According to PBEsol, Reuss's bound at 300 K, Na2U3F12 (P3) has a bulk modulus in the Reuss approximation at 300 K calculated with the PBEsol functional of 50.4 GPa. At the HSE06 hybrid DFT level, B₂Ca₃F₄O₄ (#5) shows a computed bandgap energy of 7.38 eV. According to r2SCAN+rVV10, AuPTe (#4) has an E_f of 0.05 eV atom⁻¹. At the r2SCAN+rVV10 level, Sr2CrRuO6 (Fm-3m) shows a magnetization M of 0.00 μB per atom. At the r2SCAN+rVV10 level, copper(III) oxide (Cu₂O₃) (#11) shows a mean atomic volume of 10.0 A^3/atom. According to r2SCAN meta-GGA, LiRuF4 (P21/c) has a mean atomic volume of 11.1 A^3/atom. When LiCoO2 (R-3m) is measured, the volume is 8.06 Å³/atom (diffraction). According to DFT (PBE), layered LiCoO2 (R-3m) has a mean atomic volume of 8.2 A^3/atom. At the HSE06 hybrid DFT level, KHfReO6 (Ima2) shows a computed bandgap energy of 3.46 eV. As measured, TiOF2 (cubic, Pm-3m) has a density of 3.09 g/cm³ (X-ray diffraction). At the r2SCAN meta-GGA level, titanium oxyfluoride (TiOF₂) (#148) shows a mass density of 2.42 g/cm³, an energy above the convex hull of competing phases of 50 meV/atom and a cohesive energy (E_coh) of 5.84 eV atom⁻¹. At the r2SCAN meta-GGA level, F₂HfO₆Ta₂ (#8) shows a magnetization M of 0.00 μB per atom. Experimentally, Fe2O3 (hematite, R-3c) has a density of 5.1 g/cm³. At the r2SCAN+U level, ferric oxide (Fe₂O₃) (#164) shows a mass density of 4.90 g/cm³ and an energy above the convex hull of competing phases of 57 meV/atom. At the r2SCAN+rVV10 level, BrFFe (#8) shows an E_f of -1.38 eV atom⁻¹.